DFT results

According to PBEsol+SOC, SnInPd4Mn2 in R-3m (FM ordering) has a density of states within about 0.4 eV of the Fermi level of 0.491 states/eV per atom, a largest spin moment on one atom of 3.852 μB and a largest orbital moment on one atom, in size of 0.012 μB.

According to GGA-PBEsol, Fe6CN2 in P-31m (at a pressure of 15 GPa) has a lattice constant a of 4.570 Å, a lattice constant c of 4.255 Å, a density of 8.094 g/cm³ and a mean distance to the nearest neighbour of 1.859 Å.

According to HSE, Pb2SnS3 in I4/mmm (remark: doubtful: it includes the strain energy of another functional's geometry) has an energy of formation of -0.5 eV per atom.

At the vdW-DF3-opt2 level, ordered AlAs0.75Sb0.25 in I-42m shows an energy of formation of -0.4 eV per atom.

According to r²SCAN, RuCrV6 in Cmmm (at a pressure of 10 GPa) has a theoretical band gap of 0.0 eV.

According to r²SCAN, Sc5Ag4Al in P4/mmm has a bulk modulus of 87 GPa.

According to HSE, In3AlRh2Cu2Fe4Hf4 in Fmm2 (under biaxial strain of +1% in the (001) plane) has a density of states within about 0.4 eV of the Fermi level of 0.260 states/eV per atom and a spin polarisation near the Fermi level of 9.88 %.

At the HSE level, ZrSrSe3 in Pnma (+1% strain applied along the [001] axis) shows a theoretical band gap of 0.9 eV.

According to GW (G0W0@HSE06), rock salt BaS in Fm-3m (under biaxial strain of +1.6% in the (111) plane) has a theoretical band gap of 3.9 eV. As measured, unstrained BaS (Fm-3m) has an optical gap of 3.88 eV (at an unstated temperature).

According to HSE, Sc4Cu2AsPSe4 in C222 (remark: doubtful: it includes the strain energy of another functional's geometry) has an energy of formation of -1.2 eV per atom.

According to LDA, InTlPt4Hf4Sb2 in I-4 (remark: doubtful) has a mean electron mass of 0.73 electron masses.

According to vdW-DF3-opt1, C4H3F2N in Pbca (at a pressure of 2 GPa) has a hole mass (harmonic mean over directions) of 1.904 m_e.

According to BEEF-vdW, Ag2Au7 in P-31m has a volume of 19 Å³ per atom.

At the GGA-PBEsol level, Ir5Ni3 in I-4m2 (-1.6% biaxial strain in the (001) plane) shows a density of states within about 0.2 eV of the Fermi level of 1.507 states/eV per atom, an energy relative to the unstrained cell of 9.828 meV/atom and a mean in-plane stress, positive in tension of -8.120 GPa.

At the r²SCAN level, Al3GaPd4La2 in P-4m2 (-1.2% strain applied along the [001] axis) shows a volume of 20 Å³ per atom.

According to vdW-DF-cx, YTiTaO6 in P-31c has a mean electron mass of 1.74 electron masses.

At the mBEEF level, V3C in Pnma shows a density of states within about 0.4 eV of the Fermi level of 0.761 states/eV per atom.

At the GGA-PBEsol level, Al4Cu2Rh in Cmmm (under biaxial strain of +2% in the (001) plane) (remark: doubtful) shows an energy relative to the unstrained cell of 9.006 meV/atom.

According to r²SCAN, Ga5N2PAs2 in R3m (under biaxial strain of -2.4% in the (0001) plane, other dimensions fixed) has a mean distance to the nearest neighbour of 2.138 Å, a shortest distance from P to its first shell of neighbours of 2.263 Å and a longest distance from P to its first shell of neighbours of 2.292 Å.

At the vdW-DF2 level, CoRh2Ge in I4/mmm shows a volume of 15 Å³ per atom.

According to r²SCAN, Fr3RbAu4 in Pmmm has a transverse speed of sound in a polycrystal of 1.002 km/s and an elastic Debye temperature of 97.44 K.

According to MACE-MPA-0 (machine-learned potential), GaV2B in P6_3/mmc has a bulk modulus of 164 GPa.

According to PET-OMat-S (machine-learned potential), SnAlCuSe4 in Imma has an energy of formation of -0.5 eV per atom.

At the GGA-PBEsol level, Al3Ga3P4N2 in P3m1 shows a volume of 17 Å³ per atom.